DFT-r2SCAN run on CuPTe3 (space group P42/mnm), -0.75% equibiaxial strain in (001) finished: lattice constant a = 5.617 Å, lattice constant c = 17.50 Å, theoretical density = 5.742 g/cm^3, nearest-neighbor distance averaged over all atoms = 2.539 Å, min. Te–1NN distance = 2.514 Å, longest Te bond length in the first coordination shell = 2.680 Å
DFT-r2SCAN run on WS3 (space group Pm-3m), +1% uniaxial strain along [111] (remark: doubtful: the k-mesh, or the interpolation on it, may be too coarse) finished: lattice constant a = 4.670 Å, theoretical density = 4.565 g/cm^3, nearest-neighbor distance averaged over all atoms = 2.335 Å, min. S–1NN distance = 2.335 Å, longest S bond length in the first coordination shell = 2.335 Å, mean ε_trans = -0.370 %
DFT-r2SCAN run on TiNb2Mn3 (space group P4/mmm), +1.2% uniaxial strain parallel to [001] finished: lattice constant a = 3.023 Å, lattice constant c = 9.167 Å, theoretical density = 7.899 g/cm^3, nearest-neighbor distance averaged over all atoms = 2.620 Å, min. Ti–1NN distance = 2.624 Å, longest Ti bond length in the first coordination shell = 2.624 Å
HSE06+D3 run on SiH4 (space group C2/c) (remark: doubtful: two programs disagree under rev-vdW-DF2) finished: lattice constant a = 8.496 Å, b-axis lattice constant = 4.415 Å, lattice constant c = 8.215 Å
DFT-r2SCAN run on Ba2ZnSeO6 (space group Fm-3m) finished: lattice constant a = 7.979 Å, theoretical density = 6.734 g/cm^3, nearest-neighbor distance averaged over all atoms = 2.068 Å, min. O–1NN distance = 1.840 Å, longest O bond length in the first coordination shell = 1.840 Å
r2SCAN+rVV10 run on MoOBr2 (space group C2/m), +2.4% equibiaxial strain in (100) finished: lattice constant a = 13.61 Å, b-axis lattice constant = 3.857 Å, lattice constant c = 6.985 Å, theoretical density = 5.121 g/cm^3, nearest-neighbor distance averaged over all atoms = 2.259 Å, min. O–1NN distance = 1.929 Å
DFT-r2SCAN run on Co3Ni2Cu2 (space group R3m) finished: lattice constant a = 2.475 Å, lattice constant c = 43.12 Å, theoretical density = 9.174 g/cm^3, nearest-neighbor distance averaged over all atoms = 2.459 Å, min. Cu–1NN distance = 2.475 Å, longest Cu bond length in the first coordination shell = 2.557 Å
DFT-PBEsol run on Mn2Co5Pt (space group P4mm), +2% equibiaxial strain in (110) finished: lattice constant a = 2.731 Å, lattice constant c = 12.76 Å, theoretical density = 10.47 g/cm^3, nearest-neighbor distance averaged over all atoms = 2.433 Å, min. Mn–1NN distance = 2.421 Å, longest Mn bond length in the first coordination shell = 3.064 Å
r2SCAN+D3(BJ) run on SnTiPtSe6 (space group P312) finished: lattice constant a = 6.394 Å, lattice constant c = 6.111 Å, theoretical density = 6.412 g/cm^3, nearest-neighbor distance averaged over all atoms = 2.550 Å
DFT-r2SCAN run on TiCu3Al8 (space group C222), at 3 GPa finished: lattice constant a = 4.964 Å, b-axis lattice constant = 8.841 Å, lattice constant c = 8.223 Å, theoretical density = 4.181 g/cm^3, nearest-neighbor distance averaged over all atoms = 2.524 Å, min. Ti–1NN distance = 2.482 Å
r2SCAN+rVV10 run on PtZrSe3Te (space group Pm), +1.5% uniaxial strain parallel to [001] finished: lattice constant a = 6.127 Å, b-axis lattice constant = 3.781 Å, lattice constant c = 6.365 Å, theoretical density = 7.330 g/cm^3, nearest-neighbor distance averaged over all atoms = 2.587 Å, min. Pt–1NN distance = 2.530 Å
DFT-HSE06 run on ordered Ca2Mg0.5Cd0.5PAs (space group Cm), -0.5% equibiaxial strain in (001) finished: lattice constant a = 15.96 Å, b-axis lattice constant = 4.210 Å, lattice constant c = 7.317 Å, theoretical density = 3.437 g/cm^3, nearest-neighbor distance averaged over all atoms = 2.720 Å, min. P–1NN distance = 2.523 Å
DFT-r2SCAN run on ordered YTa0.5Nb0.5Sn (space group P-4m2) finished: lattice constant a = 4.211 Å, lattice constant c = 8.083 Å, theoretical density = 7.982 g/cm^3, nearest-neighbor distance averaged over all atoms = 2.980 Å, min. Ta–1NN distance = 2.936 Å, longest Ta bond length in the first coordination shell = 2.978 Å
DFT-HSE06 run on ordered BaHf0.5Zr0.5F6 (space group C222) finished: lattice constant a = 7.628 Å, b-axis lattice constant = 11.37 Å, lattice constant c = 5.536 Å, theoretical density = 5.343 g/cm^3, nearest-neighbor distance averaged over all atoms = 2.145 Å, min. Zr–1NN distance = 2.031 Å
DFT-r2SCAN run on AuVS2 (space group R-3m), pressurized to 15 GPa finished: lattice constant a = 3.051 Å, lattice constant c = 22.46 Å, theoretical density = 8.586 g/cm^3, nearest-neighbor distance averaged over all atoms = 2.284 Å
DFT-r2SCAN run on Bi2GeO5 (space group Cmc21) finished: lattice constant a = 15.73 Å, b-axis lattice constant = 5.522 Å, lattice constant c = 5.399 Å, theoretical density = 8.080 g/cm^3, nearest-neighbor distance averaged over all atoms = 1.962 Å, min. Ge–1NN distance = 1.734 Å; vs experimental value: a = 15.667, b = 5.493, c = 5.376 Å (diffraction, on the paper's own axes)